Calculated properties

revTPSS run on zinc-blende AlAs in F-43m finished: calculated bandgap = 1.46 eV [experiment: band gap = 2.13 eV (zincblende, 300 K, indirect)]
GW (G₀W₀@PBE) run on KI in Fm-3m, at 3 GPa finished: calculated smallest direct gap = 6.389 eV [experiment: KI (Fm-3m) at ambient pressure: band gap = 6.3 eV]
PBEsol+D3(BJ) run on K8Te3Se in Pm-3m finished: electron effective mass m* = 0.29 m0
PBE run on VNbCN in P3m1 finished: near-Fermi-level density of states (DOS, window half-width ≈ 0.2 eV) = 0.525 states/eV per atom, Fermi velocity averaged over the Fermi surface = 3.454 10⁵ m/s
GW (G₀W₀@PBEsol) run on 2H-SiC in P63mc, -1.6% biaxial strain parallel to (11-20) finished: calculated smallest direct gap = 4.878 eV [experiment: unstrained SiC (cubic, F-43m): smallest direct gap = 6.0 eV (300 K)]
PET-OMAD-S (machine-learned potential) run on AgAuS in Cmcm finished: ΔHf = 0.07 eV/atom
PBE run on Ag in Fm-3m finished: near-Fermi-level density of states (DOS, window half-width ≈ 0.4 eV) = 0.290 states/eV per atom
PBEsol run on L12 LuAl3 in Pm-3m finished: electrical resistivity at 300 K = 7.4 uOhm cm
LDA run on Al2PAs in I-42d finished: elastic stiffness coefficient c13 = 62.83 GPa, elastic stiffness coefficient c33 = 122.5 GPa, elastic stiffness coefficient c44 = 57.70 GPa, Poisson's ratio (Voigt–Reuss–Hill average) = 0.273, empirically predicted hardness HV = 6.688 GPa, polycrystalline longitudinal sound velocity = 6.723 km/s
PBEsol run on Mg3PbSe4 in Pm-3m finished: cell volume per atom = 22.8 Å³ per atom
PET-OMAD-S (machine-learned potential) run on HgAl2Te4 in I-4 finished: ΔHf = -0.34 eV/atom
vdW-DF-cx run on zinc-blende CdSe in F-43m, +2.4% biaxial strain in the (001) plane, other dimensions held finished: elastic strain energy = 11.01 meV per atom, average in-plane stress (σxx + σyy)/2 (tensile > 0) = 2.380 GPa
r²SCAN run on Mo finished: near-Fermi-level density of states (DOS, window half-width ≈ 0.2 eV) = 0.568 states/eV per atom, Fermi velocity averaged over the Fermi surface = 8.330 10⁵ m/s, direction-averaged Drude plasma frequency = 8.664 eV, ρ0λ averaged over transport directions = 6.248 10⁻¹⁶ Ω m² [experiment: plasma energy = 7.2 eV (295 K, Drude fit); Mo (Im-3m): product of resistivity and mean free path = 6.2 10⁻¹⁶ Ω m² (film, 295 K, by Fuchs' model, Fuchs-Sondheimer fit of resistivity against thickness)]
LDA run on AlN finished: cell volume per atom = 10.1 Å³ per atom [experiment: volume = 10.43 Å³/atom (diffraction)]
PBE+D3(BJ) run on AlBP2 in P-4m2, at p = 15 GPa (remark: doubtful: the gap is so narrow that the bands may be inverted) finished: electron effective mass m* = 0.42 m0
PET-OMAD-S (machine-learned potential) run on Pd in Fm-3m, at 2 GPa finished: cell volume per atom = 14.4 Å³ per atom [experiment: Pd (Fm-3m) at ambient pressure: volume = 14.75 Å³/atom (diffraction)]
LDA run on cubic BaF2 in Fm-3m, (111) in-plane biaxial strain of -3%, no out-of-plane cell relaxation finished: calculated smallest direct gap = 6.910 eV [experiment: unstrained BaF2 (Fm-3m): smallest direct gap = 11.0 eV (far-UV reflectance)]
PBEsol run on RbK3H4 in Pm-3m finished: cell volume per atom = 23.1 Å³ per atom
PET-MAD-S 1.6 (machine-learned potential) run on AlB2-type NbB2 in P6/mmm, +2% uniaxial strain along [11-20] (remark: without LO-TO splitting) finished: top zone-centre optical mode = 758 1/cm
r²SCAN run on B2NAs in P-4m2, -1.5% [110] uniaxial strain finished: unit-cell parameter a = 2.973 Å, lattice constant c = 4.291 Å, ρ = 4.839 g/cm³, average nearest-neighbor distance = 1.777 Å, minimum first-shell distance around As = 1.973 Å, d_max from As to its first coordination shell = 1.973 Å
PBEsol run on Y4AsP3 in Pm-3m finished: cell volume per atom = 22.4 Å³ per atom
PET-OMat-S+D3(BJ) (machine-learned potential) run on CdTe finished: average κL at 300 K = 5.315 W/mK, Tr(κL)/3 at 300 K with zero isotopic mass variance = 5.442 W/mK [experiment: thermal conductivity = 0.06 W/(cm K) (298 K, approximate value)]
PBE run on TiAl in P-6m2, superlattice, 1/1 stacking finished: net magnetic moment μ = 0.00 Bohr magnetons per atom
PBE run on GaN, -2% biaxial strain parallel to (0001) finished: elastic strain energy = 13.43 meV per atom, average in-plane stress (σxx + σyy)/2 (tensile > 0) = -8.694 GPa